DFT results

crystal & symmetry & case & expt. & method & remark & result \\
\hline
Rh1 Sn1 Sr1 & No. 129 & - & - & SevenNet-l3i5 (machine-learned potential) & - & lowest zone-center optical phonon frequency (negative if imaginary) -38.57 cm⁻¹ \\
tin monoxide (SnO) & No. 186 & - & - & LDA & - & lowest zone-center optical phonon frequency (negative if imaginary) 37.72 cm⁻¹ \\
Mn2 Pd1 Zr3 & No. 123 & - & - & HSE06 & - & lowest zone-center optical phonon frequency (negative if imaginary) 88.69 cm⁻¹ \\
In1 Ti1 Zr4 & No. 123 & - & - & PBEsol & - & lowest zone-center optical phonon frequency (negative if imaginary) 57.06 cm⁻¹ \\
Sr2CaPbTe4 & P2/m & - & - & BEEF-vdW & - & lowest zone-center optical phonon frequency (negative if imaginary) 36.27 cm⁻¹ \\
F6 Fe1 In1 & No. 148 & - & - & HSE06 & not the ground state & lowest zone-center optical phonon frequency (negative if imaginary) 76.27 cm⁻¹ \\
cadmium silicon phosphide (CdSiP₂) & No. 122 & -1% biaxial strain in the (001) plane & unstrained CdSiP2 (I-42d): thermal conductivity = 13.6 W/(m K) (295 K); unstrained CdSiP2 (chalcopyrite, I-42d): thermal conductivity = 13.6 W/(m K) (single crystal) & PBEsol & - & lowest zone-center optical phonon frequency (negative if imaginary) 62.67 cm⁻¹; direction-averaged lattice contribution to the thermal conductivity at 300 K 13.03 W/m·K; lattice thermal conductivity perpendicular to the c axis at 300 K 13.40 W/m·K; c-axis phonon thermal conductivity κph at T = 300 K 12.28 W/m·K; mean κ_lat of the monoisotopic crystal at T = 300 K 13.43 W/m·K \\
LaNiGa5 & P4/mmm & - & - & MACE-MPA-0 (machine-learned potential) & - & lowest zone-center optical phonon frequency (negative if imaginary) 40.49 cm⁻¹ \\